{"formula": "SnGeSi2O8", "sg": "C2, no. 5", "xc": "PBE", "energy of formation [eV per atom]": -2.1}
{"formula": "Ti3Co", "sg": "Pm-3m, no. 221", "xc": "PBEsol", "density of states within about 0.4 eV of the Fermi level [states/eV per atom]": 1.666, "highest zone-centre vibration of the computed cell [cm⁻¹]": 312.4}
{"formula": "AlAs", "case": "(110) facet, 14.2 Å slab", "xc": "PBE+D3", "ionization potential [eV]": 5.4, "observed": "AlAs (F-43m): ionisation energy = 6 eV"}
{"formula": "Ga2NAs", "sg": "P3m1", "xc": "PBEsol+D3(BJ)", "density of states within about 0.2 eV of the Fermi level [states/eV per atom]": 0.119}
{"formula": "Ca3BN3", "sg": "P4/mmm, no. 123", "xc": "optB88-vdW", "calculated widest gap near the Fermi level [eV]": 0.578, "calculated gap between filled and empty levels [eV]": 0.578}
{"formula": "hcp Li", "sg": "P63/mmc, no. 194", "xc": "MEAM (force field)", "volume [Å³ per atom]": 21, "observed": "volume = 21.34 Å³/atom (78 K, diffraction)"}
{"formula": "Hf2Zr2TiN5", "sg": "R3m, no. 160", "xc": "PBE", "density of states within about 0.4 eV of the Fermi level [states/eV per atom]": 0.327}
{"formula": "Zr2TiNbN4", "sg": "C2/m, no. 12", "case": "(010) facet, 7.9 Å slab", "xc": "PBE", "surface energy [J/m²]": 2.5}
{"formula": "PdNiSi2", "sg": "P21, no. 4", "case": "(001) facet, 4.6 Å slab", "xc": "PBEsol", "work function [eV]": 4.8}
{"formula": "wolframite-type ScTaO4", "sg": "P2/c, no. 13", "case": "(010) facet, 17.0 Å slab", "xc": "WC", "ionization potential [eV]": 6.7}
{"formula": "willemite-II Si3N4", "sg": "I-43d", "case": "B substituting for Si, 1 in 12", "xc": "PBE", "substitution energy [eV]": 2.4}
{"formula": "YH3O3", "sg": "P63, no. 173", "case": "Sc atom occupying an Y lattice site, substituted fraction x = 1/4", "xc": "PBEsol", "lattice constant a [Å]": 6.220, "lattice constant c [Å]": 3.398, "mean distance from the doped site to its 12 nearest neighbours [Å]": 2.367, "change in volume per atom [%]": -2.082}
{"formula": "wulfenite (PbMoO4)", "sg": "I41/a, no. 88", "xc": "PBEsol", "lattice constant a [Å]": 5.423, "lattice constant c [Å]": 11.96, "density [g/cm³]": 6.934, "mean distance to the nearest neighbour [Å]": 1.914, "shortest distance between two atoms [Å]": 1.779, "observed": "a = 5.432 Å (tetragonal), density = 6.92 g/cm³ (293 K)"}
{"formula": "Ta2W3Mo", "sg": "Cmm2", "case": "Bi substituting for W (next to 2 Ta and 6 W), 16.7% Bi", "xc": "r2SCAN", "density of states within about 0.4 eV of the Fermi level [states/eV per atom]": 0.611}
{"formula": "SrZnPF", "case": "(100) surface slab, around 8 angstroms thick, outermost zinc swapped out for cadmium", "xc": "PBE+D3(BJ)", "calculated smallest direct gap [eV]": 0.471}
{"formula": "Ni", "sg": "Fm-3m", "case": "(111) surface, 10.0 Å film", "xc": "PBEsol", "density of states at the Fermi level [states/eV per atom]": 1.698, "spin polarisation near the Fermi level [%]": -79.65, "largest spin moment on one atom [μB]": 0.683}